[LDA] C (space group R-3m), under uniaxial strain of +1% in the [11-20] direction: energy relative to the unstrained cell = 2.736 meV/atom, uniaxial stress, positive in tension = 10.06 GPa
[LDA (VWN)] SnGe3Se3Te (space group Pm) (remark: doubtful: the gap is so narrow that the bands may be inverted): electron effective mass = 0.24 m_e
[r²SCAN] O3-NaS2V (space group R-3m): computed band gap = 0.22 eV
[GGA-PBEsol] PbMgSeTe (space group P3m1), at 4.5 GPa (remark: doubtful): electron effective mass = 0.43 m_e
[MACE-MPA-0 (machine-learned potential)] Co3Ni2Si10 (space group C2/m) (remark: without LO-TO splitting): highest zone-center phonon = 362 cm-1
[GGA-PBEsol] BaO6PbTi2 (space group Pmm2), +4.5% shear deformation between [001] and [010]: mean distance to the nearest neighbour = 2.029 Å, shortest distance from Pb to its first shell of neighbours = 2.515 Å, longest distance from Pb to its first shell of neighbours = 2.877 Å
[GGA-PBEsol] WMoGeSi3 (space group Cm), +1.5% uniaxial strain along [100]: density of states within about 0.2 eV of the Fermi level = 0.131 states/eV per atom, energy relative to the unstrained cell = 4.218 meV/atom, uniaxial stress, positive in tension = 6.513 GPa
[SevenNet-l3i5 (machine-learned potential)] HfTaNbN3 (space group I4mm) (remark: doubtful: it relaxed to a cell whose proportions differ from the given one's by over 8%; without LO-TO splitting): highest zone-center phonon = 566 cm-1
[GGA-PBE] AlInN3Sc (space group P-3m1): elastic constant C13 = 85.90 GPa, elastic constant C33 = 428.4 GPa, elastic constant C44 = 116.0 GPa, Poisson's ratio (Hill average) = 0.241, longitudinal speed of sound in a polycrystal = 7.938 km/s, transverse speed of sound in a polycrystal = 4.637 km/s
[PET-MAD-S 1.6+D3(BJ) (machine-learned potential)] trigonal Te, (10-10) biaxial strain, ε = -1.5% (remark: without LO-TO splitting): highest zone-center phonon = 138 cm-1 [expt.: unstrained Te (trigonal, P3121): highest zone-centre phonon 140 cm⁻¹ (300 K, Raman scattering)]
[GGA-PBE] La3MnBr3 (space group Pm-3m), spins alternating (111) planes: volume = 32.4 Å³/atom
[LDA] LuTaO4 (space group P-4m2) (remark: doubtful): electron effective mass = 0.65 m_e
[rSCAN] MgPbS5Zn3 (space group R3m), same cell size and shape as MgCdZn3S5: electron effective mass = 1.06 m_e
[PBE0@PBE] SnSi2O6 (space group C222), at 10 GPa: computed band gap = 5.56 eV
[MACE-MPA-0 (machine-learned potential)] CdMgO3Zn (space group P3m1): shear modulus (Hill average) = 27.38 GPa, Young's modulus (Hill average) = 75.53 GPa, elastic constant C11 = 142.6 GPa, elastic constant C12 = 79.53 GPa, elastic constant C13 = 82.20 GPa, elastic constant C33 = 168.5 GPa
[LDA] Ba7CaHf8O24 (space group Pm-3m) (remark: doubtful): hole mass (harmonic mean over directions) = 1.216 m_e
[MS2] Mg3PtSe2Te2 (space group Pmmm): formation energy = -0.67 eV/atom
[rVV10] GaBNP (space group P-6m2): volume = 16.4 Å³/atom
[PET-OMat-S (machine-learned potential)] C5Si3Ti2 (space group R3m), (0001) biaxial strain, ε = +1.2%: energy relative to the unstrained cell = 4.136 meV/atom, mean in-plane stress, positive in tension = 4.662 GPa
[GGA-PBEsol] Li2MoO4Zr (space group P-6m2), (0001) biaxial strain, ε = +1.5%: density of states within about 0.2 eV of the Fermi level = 0.687 states/eV per atom, energy relative to the unstrained cell = 4.009 meV/atom
[rev-vdW-DF2] MoReS4 (space group P-6m2), under 2 GPa pressure: volume = 17.0 Å³/atom
[HSE06@PBE] ordered In0.5Ga0.5Se (space group P-6m2): computed smallest direct gap = 1.255 eV
[AM05] GeSi2O6 (space group C2), +1.5% biaxial strain in the (100) plane (remark: doubtful): hole mass (harmonic mean over directions) = 3.823 m_e
[SevenNet-0 (machine-learned potential)] GeHfO4 (space group P-42_1m): shear modulus (Hill average) = 100.2 GPa, Young's modulus (Hill average) = 257.1 GPa, elastic constant C11 = 255.6 GPa, elastic constant C12 = 150.4 GPa, elastic constant C13 = 144.9 GPa, elastic constant C33 = 426.1 GPa
[PBE+D3(BJ)] ordered Se1.5S5.5As (space group P-1), under uniaxial strain of -1.6% in the [001] direction: lattice constant a = 7.766 Å, lattice constant b = 9.573 Å, lattice constant c = 10.90 Å, density = 3.462 g/cm³, mean distance to the nearest neighbour = 2.197 Å, shortest distance from As to its first shell of neighbours = 2.137 Å
[GFN1-xTB (tight binding)] 2H-Si0.5Ge0.5, (10-10) biaxial strain, ε = +1.6%: energy relative to the unstrained cell = 5.364 meV/atom, mean in-plane stress, positive in tension = 2.263 GPa
[GGA-PBEsol] ordered AlAs0.5Sb0.5 (space group R3m): volume = 26.0 Å³/atom
[r²SCAN] Ag2V3S6Te (space group P-62m), -1.2% uniaxial strain along [1-100]: computed band gap = 0.00 eV
[GGA-PBE] cubic perovskite CaMoO3 (space group Pm-3m), at 3 GPa: lowest optical phonon at the zone centre (negative if imaginary) = -56.70 cm⁻¹
[SevenNet-l3i5 (machine-learned potential)] MgO3Si (space group Cm) (remark: doubtful: it relaxed to a cell whose proportions differ from the given one's by over 8%): formation energy = -2.47 eV/atom [expt.: MgO3Si (enstatite, Pbca): formation enthalpy -1545.6 kJ/mol (298 K, assessed for consistency with phase equilibria)]
[HSE] CuK5Se3 (space group P-62m), (0001) biaxial strain, ε = +1.5%: computed smallest direct gap = 1.623 eV
[GGA-PBEsol] Li4MgZnSiGeO8 (space group Pm): shortest distance from Ge to its first shell of neighbours = 1.762 Å, longest distance from Ge to its first shell of neighbours = 1.775 Å